compound  symmetry  case  functional  result  measured
A15 V3Pd  Pm-3n  -  MEAM (force field)  volume 14.3 A^3/atom  volume 14.07 Å³/atom (diffraction)
tetragonal TiTa2Mo  P4/mmm, No. 123  -  HSE06  computed band gap 0.00 eV  -
orthorhombic CaTi2O4  Cmcm, No. 63  (001) plane strained biaxially by +1%  OFR2  electronic density of states near the Fermi level (within about 0.4 eV) 0.443 states/eV per atom  -
trigonal LiPdAu3C6N6  P312, No. 149  -  r²SCAN  E_form 0.29 eV atom⁻¹  -
Mg4Sn3GeAs8  P1  +2% uniaxial strain along [001], other dimensions held  PET-OMat-S (machine-learned potential)  elastic strain energy 2.457 meV per atom; tension-positive uniaxial stress 1.410 GPa  -
KInBr3  R3  -  GW (G0W0@r2SCAN)  computed band gap 3.41 eV  -
orthorhombic Ti4MoGeSi2  Cmcm, No. 63  -  PBEsol  B0 163 GPa  -
tetragonal MnPdNiGa  I-4m2, No. 119  (001) plane strained biaxially by +1%  PET-OMat-S (machine-learned potential)  elastic strain energy 0.646 meV per atom; average in-plane stress (tensile positive) 0.719 GPa  -
LiRhSi2  P21/m  on the lattice of MgRhSi2  r²SCAN  computed band gap 0.00 eV  -
orthorhombic InAl3SbAs3  Pmm2, No. 25  -  BEEF-vdW  effective mass of electrons 0.07 mₑ  -
Co4Al3Si  P4/mmm  at 10 GPa  r²SCAN  net magnetization 0.19 Bohr magnetons per atom  -
HfMnCoRh  F-43m  +0.5% uniaxial strain along [001]  rMS-RPBEl  computed band gap 0.00 eV  -
orthorhombic ZrNb2WSe8  Pmm2, No. 25  same cell size and shape as VNb2WSe8  LDA  electronic density of states near the Fermi level (within about 0.4 eV) 0.590 states/eV per atom  -
monoclinic MoAu5  P2/m, No. 10  -  EAM (force field)  volume 17.1 A^3/atom  -
hexagonal Sc6RuSe2  P-62m, No. 189  -  PBEsol  electronic density of states near the Fermi level (within about 0.2 eV) 0.985 states/eV per atom  -
hexagonal InHF2  P63/mmc, No. 194  -  SevenNet-0 (machine-learned potential)  elastic tensor component C11 23.66 GPa; elastic tensor component C12 20.81 GPa; elastic tensor component C13 23.15 GPa; elastic tensor component C33 31.87 GPa; elastic tensor component C44 -1.86 GPa  -